{"formula": "CoMnSb", "sg": "I-4m2", "xc": "DFT-PBEsol", "remark": "not the ground state", "theoretical density [g/cm³]": 8.195, "average distance from each atom to its closest neighbor [Å]": 2.494, "a-axis length [Å]": 4.092, "c lattice constant [Å]": 5.703, "mean Co-site bond distance (CN = 8) [Å]": 2.494}
{"formula": "bismuth orthophosphate", "sg": "I41/amd", "experimental value": "BiPO4 (P21/m): density = 6.323 g/cm³", "xc": "DFT-PBE", "theoretical density [g/cm³]": 6.208, "average distance from each atom to its closest neighbor [Å]": 1.712, "a-axis length [Å]": 7.224, "c lattice constant [Å]": 6.231, "mean Bi-site bond distance (CN = 8) [Å]": 2.464}
{"formula": "hcp K", "sg": "P63/mmc", "experimental value": "K (Im-3m): density = 0.856 g/cm³ (near STP)", "xc": "DFT-PBEsol", "theoretical density [g/cm³]": 0.914, "c lattice constant [Å]": 7.579}
{"formula": "D03 GaFe3", "experimental value": "a = 5.812 Å", "xc": "DFT-PBEsol", "theoretical density [g/cm³]": 8.665, "average distance from each atom to its closest neighbor [Å]": 2.453, "a-axis length [Å]": 5.666, "mean Ga-site bond distance (CN = 8) [Å]": 2.453}
{"formula": "Ga4BAs5", "sg": "R3m", "xc": "DFT-PBE", "theoretical density [g/cm³]": 5.064, "average distance from each atom to its closest neighbor [Å]": 2.363, "a-axis length [Å]": 3.944, "c lattice constant [Å]": 48.51, "mean B-site bond distance (CN = 4) [Å]": 2.293}
{"formula": "Pb2Cd2NiAu", "sg": "F222", "xc": "DFT-PBE", "theoretical density [g/cm³]": 11.06, "average distance from each atom to its closest neighbor [Å]": 2.877, "a-axis length [Å]": 5.444, "cell parameter along the b axis [Å]": 9.918, "c lattice constant [Å]": 9.955, "mean Ni-site bond distance (CN = 10) [Å]": 2.908}
{"formula": "TaWCo4", "sg": "F-43m", "xc": "DFT-PBEsol", "theoretical density [g/cm³]": 13.97, "average distance from each atom to its closest neighbor [Å]": 2.459, "a-axis length [Å]": 6.585, "mean Ta-site bond distance (CN = 16) [Å]": 2.761}
{"formula": "MgZr2P3Cl", "sg": "P4/mmm", "xc": "DFT-PBEsol", "theoretical density [g/cm³]": 3.974, "average distance from each atom to its closest neighbor [Å]": 2.587, "a-axis length [Å]": 3.684, "c lattice constant [Å]": 10.32, "average first-shell bond length around the P site [Å]": 2.619}
{"formula": "Al2ScB3N6", "sg": "P-6m2", "xc": "r2SCAN+D3(BJ)", "theoretical density [g/cm³]": 2.363, "average distance from each atom to its closest neighbor [Å]": 1.705, "a-axis length [Å]": 2.951, "c lattice constant [Å]": 20.08, "mean Sc-site bond distance (CN = 3) [Å]": 1.703}
{"formula": "TlKBr2", "sg": "P-3m1", "xc": "DFT-PBE", "theoretical density [g/cm³]": 4.385, "average distance from each atom to its closest neighbor [Å]": 3.359, "a-axis length [Å]": 4.656, "c lattice constant [Å]": 8.135, "mean Br-site bond distance (CN = 6) [Å]": 3.371}
{"formula": "Zr2HfS6", "sg": "P-3m1", "xc": "DFT-PBE", "theoretical density [g/cm³]": 5.022, "average distance from each atom to its closest neighbor [Å]": 2.695, "a-axis length [Å]": 4.419, "c lattice constant [Å]": 10.82, "mean S-site bond distance (CN = 4) [Å]": 2.706}
{"formula": "Sn4Ni7", "sg": "P-6m2", "xc": "DFT-PBE", "theoretical density [g/cm³]": 8.979, "average distance from each atom to its closest neighbor [Å]": 2.520, "a-axis length [Å]": 4.260, "c lattice constant [Å]": 10.42, "average first-shell bond length around the Ni site [Å]": 2.721}
{"formula": "Nowotny–Juza lithium zinc phosphide", "case": "(001) plane strained biaxially by +2%", "xc": "DFT-PBE", "theoretical density [g/cm³]": 3.522, "average distance from each atom to its closest neighbor [Å]": 2.511, "smallest first-neighbour distance of zinc [Å]": 2.511, "longest Zn bond length in the first coordination shell [Å]": 2.511}
{"formula": "GeBiSb3S7", "sg": "P3m1", "xc": "rev-vdW-DF2", "theoretical density [g/cm³]": 5.038, "average distance from each atom to its closest neighbor [Å]": 2.719, "a-axis length [Å]": 3.922, "c lattice constant [Å]": 21.56, "average first-shell bond length around the S site [Å]": 2.790}
{"formula": "LiAsF6", "sg": "R-3", "experimental value": "a = 5.016, c = 13.028 Å (powder XRD)", "xc": "DFT-PBEsol", "theoretical density [g/cm³]": 3.401, "average distance from each atom to its closest neighbor [Å]": 1.793, "c lattice constant [Å]": 13.14, "mean As-site bond distance (CN = 6) [Å]": 1.759}
{"formula": "iron monoboride", "sg": "Cmcm", "experimental value": "a = 2.951, b = 7.564, c = 2.953 Å (powder, X-ray diffraction, on the paper's own axes); FeB (Pnma): density = 6.75 g/cm³", "xc": "DFT-PBE", "theoretical density [g/cm³]": 6.916, "average distance from each atom to its closest neighbor [Å]": 1.971, "a-axis length [Å]": 2.890, "cell parameter along the b axis [Å]": 7.516, "c lattice constant [Å]": 2.947, "mean Fe-site bond distance (CN = 7) [Å]": 2.144}
{"formula": "K2Cs2NCl", "sg": "Pm", "xc": "DFT-PBEsol", "remark": "doubtful: the cells may differ in a second way, such as a distortion that only some of them made, so their differences needn't come from the stated change", "theoretical density [g/cm³]": 2.826, "average distance from each atom to its closest neighbor [Å]": 2.861, "a-axis length [Å]": 8.399, "cell parameter along the b axis [Å]": 4.661, "c lattice constant [Å]": 12.28, "∠(a, c) of the conventional cell [deg]": 105.8}
{"formula": "Zn6SeSTe4", "sg": "P3", "xc": "DFT-r2SCAN", "theoretical density [g/cm³]": 5.410, "average distance from each atom to its closest neighbor [Å]": 2.484, "a-axis length [Å]": 7.234, "c lattice constant [Å]": 6.866, "mean Zn-site bond distance (CN = 4) [Å]": 2.568}
{"formula": "Ge2Sc2Te5", "sg": "R3m", "xc": "rev-vdW-DF2", "theoretical density [g/cm³]": 5.592, "average distance from each atom to its closest neighbor [Å]": 2.842, "a-axis length [Å]": 4.086, "c lattice constant [Å]": 53.81, "mean Sc-site bond distance (CN = 6) [Å]": 2.928}
{"formula": "AlHfCaSrO6", "sg": "F-43m", "case": "(001) plane strained biaxially by -3%", "xc": "DFT-PBE", "theoretical density [g/cm³]": 6.011, "average distance from each atom to its closest neighbor [Å]": 2.046, "smallest first-neighbour distance of oxygen [Å]": 1.823, "longest O bond length in the first coordination shell [Å]": 2.080, "strain perpendicular to the (001) plane [%]": 2.181}
{"formula": "B2 AuCd", "sg": "Pm-3m", "experimental value": "AuCd (trigonal, P31m): density = 14.02 g/cm³ (298 K, X-ray density, X-ray diffraction)", "xc": "DFT-PBEsol", "remark": "doubtful", "theoretical density [g/cm³]": 14.00}
{"formula": "HgCd6SeTe6", "sg": "Cm", "xc": "DFT-r2SCAN", "theoretical density [g/cm³]": 5.943, "average distance from each atom to its closest neighbor [Å]": 2.789, "a-axis length [Å]": 19.99, "cell parameter along the b axis [Å]": 4.603, "c lattice constant [Å]": 11.26, "∠(a, c) of the conventional cell [deg]": 111.9}
{"formula": "zirconium(IV) oxide", "sg": "C2/m", "experimental value": "ZrO2 (phase not stated): density = 5.73 g/cm³ (free from Hf)", "xc": "DFT-PBEsol", "theoretical density [g/cm³]": 4.649, "average distance from each atom to its closest neighbor [Å]": 2.000, "a-axis length [Å]": 13.21, "cell parameter along the b axis [Å]": 3.971, "c lattice constant [Å]": 7.024, "∠(a, c) of the conventional cell [deg]": 107.1}
{"formula": "GaSc4InN6", "sg": "C2/m", "xc": "DFT-PBEsol", "theoretical density [g/cm³]": 5.555, "average distance from each atom to its closest neighbor [Å]": 2.187, "a-axis length [Å]": 5.491, "cell parameter along the b axis [Å]": 9.427, "c lattice constant [Å]": 5.487, "∠(a, c) of the conventional cell [deg]": 109.3}